First-principles data

C8H26Al2N4 in P-1, -1% biaxial strain in the (001) plane
functional: HSE06+D3
computed min. direct gap: 5.135 eV

4H-ZnS in P63mc, +1% biaxial strain in the (11-20) plane
functional: DFT (r2SCAN)
onset energy of strong light absorption (abs. coeff. 10/μm): 4.140 eV
optical reflectance for 589 nm light: 18.22 %
refractive index at 589 nm: 2.489
589 nm extinction coefficient: 0.000
refractive index at 193 nm: 2.948
193 nm extinction coefficient: 1.948
expt.: unstrained ZnS (F-43m): refractive index = 2.26 (infrared ATR crystal)

C8H14O4 in P1, under biaxial strain of +1% in the (010) plane
functional: rVV10
longest C bond length in the first coordination shell: 1.542 angstrom
out-of-plane strain normal to (010): -1.340 %

HfO2 in Pmn21, +2.25% shear strain between [100] and [010]
functional: M06-2X
computed band gap: 8.5 eV
expt.: unstrained HfO2 (phase not stated): band gap = 5.5 eV

In2AlAs3 in P-3m1
functional: DFT (r2SCAN)
remark: doubtful
near-Fermi-level density of states (DOS, window half-width ≈ 0.2 eV): 0.445 states/eV per atom

RuNi4Al5 in P4/mmm, -0.75% uniaxial strain parallel to [001]
functional: DFT (r2SCAN)
near-Fermi-level density of states (DOS, window half-width ≈ 0.2 eV): 0.466 states/eV per atom
E(ε) − E(0): 0.374 meV/atom
applied uniaxial stress (σ > 0 for tension): -1.055 GPa

Al4GaN4As in I-4m2
functional: PET-MAD-S 1.6 (machine-learned potential)
compression modulus: 162 GPa

NbFe2B4 in Immm
functional: DFT (r2SCAN)
net magnetic moment μ: 0.4 μB per atom

BaMnOsO6 in P312
functional: DFT (PBEsol)
net magnetic moment μ: 0.3 μB per atom

Cr4PtPdNi2 in Cmmm, at a pressure of 10 GPa
functional: DFT (PBEsol)
length of lattice vector a: 5.033 angstrom
lattice parameter b: 9.955 angstrom
c-axis lattice parameter: 3.679 angstrom
calculated density: 11.29 g/cc
average nearest-neighbor distance: 2.350 angstrom
mean distance between the chromium site and the 12 closest atoms: 2.538 angstrom

ZrCr2Ge2 in I4/mmm, at a pressure of 7.5 GPa
functional: DFT (PBEsol)
length of lattice vector a: 3.697 angstrom
c-axis lattice parameter: 10.72 angstrom
calculated density: 7.715 g/cc
average nearest-neighbor distance: 2.473 angstrom
mean distance between the zirconium site and the 16 closest atoms: 3.063 angstrom

pyrite-type PtN2, biaxially strained by +1.6% in the (001) plane, cell otherwise fixed
functional: DFT (r2SCAN)
hole effective mass (harmonic mean over directions): 0.229 m0
E(ε) − E(0): 12.09 meV/atom
avg. in-plane stress (+ = tension): 12.35 GPa

Sn7STe6 in C2/m, lattice fixed to that of Pb7STe6
functional: hybrid DFT (HSE06)
computed min. direct gap: 0.463 eV

RbCoO2 in P6_3/mmc
functional: LDA+U
compression modulus: 158 GPa

CeWO4 in C2/c
functional: HISS
net magnetic moment μ: 0.3 μB per atom

Sr2PtAuAl12 in I4/mmm
functional: vdW-DF-C09
near-Fermi-level density of states (DOS, window half-width ≈ 0.4 eV): 0.251 states/eV per atom

Au5Li4 in I4/mmm
functional: DFT (r2SCAN)
volume per atom: 16 A^3/atom

BaYLiSSe2 in Cmcm
functional: SevenNet-l3i5+D3(BJ) (machine-learned potential)
arithmetic mean of the Voigt and Reuss shear moduli: 26.39 GPa
Young's modulus E in the Hill approximation: 66.91 GPa
Hill-averaged Poisson ratio: 0.268
longitudinal sound speed in the polycrystalline material: 4.197 km s⁻¹
vt (polycrystal): 2.364 km s⁻¹
elastic-constant Debye temperature TD: 268.5 K

ordered Ca0.5Ba0.5InCl3 in R3, lattice fixed to that of CaIn2PbCl6
functional: DFT (r2SCAN)
average electron effective mass: 0.99 m0

C6H16Al2Cl4N2 in P-1, at a pressure of 1 GPa
functional: r2SCAN+D3(BJ)
softest optical mode frequency at q = 0 (negative if unstable): 55.12 cm⁻¹

Cu2GeSe3 in Cmc21, -1.5% biaxial strain in the (010) plane
functional: hybrid DFT (HSE06)
computed band gap: 1.0 eV
expt.: unstrained Cu2GeSe3 (Imm2): band gap = 0.78 eV

Na2TaBiO6 in R3
functional: MACE-MPA-0 (machine-learned potential)
volume per atom: 13 A^3/atom

PdSn4 in Ccce, +3% uniaxial strain along [100], other dimensions held
functional: DFT (PBEsol)
remark: doubtful
near-Fermi-level density of states (DOS, window half-width ≈ 0.2 eV): 0.422 states/eV per atom

HfSn4Se10 in P-3m1, +0.75% biaxial strain in the (0001) plane
functional: SevenNet-l3i5+D3(BJ) (machine-learned potential)
E(ε) − E(0): 0.926 meV/atom
avg. in-plane stress (+ = tension): 0.749 GPa

Ti2Co in I4/mmm, +2.4% uniaxial strain parallel to [110]
functional: DFT (PBEsol)
length of lattice vector a: 2.978 angstrom
c-axis lattice parameter: 9.382 angstrom
calculated density: 6.176 g/cc
average nearest-neighbor distance: 2.536 angstrom
minimum first-shell distance around Ti: 2.536 angstrom
longest Ti bond length in the first coordination shell: 3.230 angstrom

Hf2TiS4Se2 in Cm, under biaxial strain of -0.5% in the (001) plane
functional: vdW-DF-C09
computed band gap: 0.2 eV

PbIn2O4 in Fd-3m, lattice fixed to that of CaIn2O4
functional: BEEF-vdW
computed band gap: 2.2 eV

Ag3Ba2SrAsSb2 in Amm2
functional: hybrid DFT (HSE06)
computed band gap: 0.0 eV

Ga8Te3Se5 in P3m1, +1.5% biaxial strain in the (0001) plane
functional: rev-vdW-DF2
E(ε) − E(0): 3.251 meV/atom
avg. in-plane stress (+ = tension): 1.291 GPa

MgInGaTe4 in I-4
functional: hybrid DFT (HSE06)
computed band gap: 2.0 eV

ordered CdSn0.5Ge0.5P2 in P1
functional: PBEsol+D3(BJ)
computed band gap: 0.0 eV

HfTi2N3 in C2/m, +1% biaxial strain in the (010) plane
functional: DFT (r2SCAN)
near-Fermi-level density of states (DOS, window half-width ≈ 0.4 eV): 0.389 states/eV per atom
E(ε) − E(0): 3.669 meV/atom
avg. in-plane stress (+ = tension): 5.815 GPa